Calculated properties

## ScInN2 (P4/mmm), (110) surface, 11.4 Å film
PBE+D2 results
remark: doubtful: the gap is so narrow that the bands may be crossed or inverted
calculated smallest valence-to-conduction band gap at the same k-point: 0.651 eV

## orthorhombic SnGeSe2 (Pmc2_1), nanosheet, 1 ML
HSE06@PBE results
calculated smallest valence-to-conduction band gap at the same k-point: 1.700 eV

## CdZnTe2 (P3m1), (11-20) surface, 4.5 Å film
HSEsol results
calculated smallest valence-to-conduction band gap at the same k-point: 3.170 eV

## α-cesium chloride (Pm-3m)
PBE results
calculated smallest valence-to-conduction band gap at the same k-point: 5.130 eV
observed: band gap = 8.3 eV

## tetragonal MgZnO2 (001) (I4_1/amd), film 6.4 angstroms in thickness
PBE0@PBE results
calculated smallest valence-to-conduction band gap at the same k-point: 5.055 eV
observed: MgZnO2 (alloy, P63mc): band gap = 4.5 eV (film)

## HfSn2Se6 (C2/m), sheet, 1 layer
HSE06@PBE results
calculated smallest valence-to-conduction band gap at the same k-point: 1.532 eV

## rhombohedral AlInO3 (11-20) (R3c), film 10.3 angstroms in thickness
r2SCAN results
calculated smallest valence-to-conduction band gap at the same k-point: 2.397 eV

## orthorhombic In2GaP2As (100) (Imm2), film 8.3 angstroms in thickness
GLLB-SC results
calculated smallest valence-to-conduction band gap at the same k-point: 2.234 eV

## Cs2HgO2 (I4/mmm), (110) surface, 12.8 Å film
HSE06@PBE results
calculated smallest valence-to-conduction band gap at the same k-point: 3.539 eV

## Bi2Te3 (R-3m), sheet, 2 layers
HSE06@PBE results
calculated smallest valence-to-conduction band gap at the same k-point: 0.869 eV
observed: bulk Bi2Te3 (R-3m): smallest direct gap = 0.18 eV

## gamma-indium monoselenide
HSE06@PBE results
calculated smallest valence-to-conduction band gap at the same k-point: 0.867 eV
observed: smallest direct gap = 1.35 eV (rhombohedral)

## zinc blende SiGe (110) (F-43m), 9.8 Å layer with hydrogen surface passivation
HSE06@PBE results
calculated smallest valence-to-conduction band gap at the same k-point: 1.670 eV